Simulation summary

Al₂La₄O₉ (P2₁/c, no. 14), (111̄) facet, slab: large
functional: the study of adsorption in HSE06 (starting from r2SCAN's structures)
OH adsorption energy (HSE06): -0.15 eV

AlLaO₄Sr (I4mm, no. 107)
functional: r²SCAN
shear modulus G: 90 GPa
elastic modulus (E): 228 GPa

Ir₂Mo₃O₁₂ (Ia3̄d, no. 230)
functional: r2SCAN+U
volume: 15.5 Å³ per atom

N₈Na₃Zr₆ (P3̄m1, no. 164)
functional: r²SCAN
enthalpy of formation: -1.56 eV per atom

Bi₂MgO₄ (C2/m, no. 12)
functional: r²SCAN
enthalpy of formation: -1.72 eV per atom

NiPt₂Ta (I4/mmm, no. 139), neutral Ni vacancy defect (VNi)
functional: r²SCAN
total magnetic moment change ΔM upon vacancy formation: 0.00 μB

CdF₆Zn₂ (P4₂/mnm, no. 136)
functional: DD-RSH-CAM with spin-orbit coupling
calculated energy gap: 9.50 eV

β'-Mo₉O₂₆
functional: r2SCAN+U
remark: the magnetic order is undecided
net magnetization: 0.00 μB per atom

CaYScO4 (Pnma)
functional: r²SCAN
volume: 12.6 Å³ per atom

zinc-blende BP (F-43m)
functional: r²SCAN
calculated energy gap: 1.41 eV
expt.: band gap 2.2 eV (powder, optical spectroscopy)

AlOs₂Re₂V₃W₂ (I4/mmm, no. 139), (102) facet
functional: r²SCAN
surface formation energy: 3.48 J m-2

HfTa2Nb2W12Os2 (C2/m), (60-1) surface
functional: r²SCAN
surface formation energy: 3.55 J m-2

C₂Sc₃ (P3m1, no. 156), (112̄0) facet
functional: r²SCAN
surface formation energy: 1.88 J m-2

Y2Pd4AlSn (P4/mmm)
functional: GGA-PBEsol
enthalpy of formation: -0.88 eV per atom

clinopyroxene O₃SiZn (C2/c, no. 15)
functional: r2SCAN+rVV10
volume: 10.9 Å³ per atom
expt.: volume 11.05 Å³/atom (diffraction)

half-Heusler MnNiSb (F4̄3m, no. 216)
functional: r²SCAN
volume: 17.1 Å³ per atom
expt.: volume 17.29 Å³/atom (diffraction)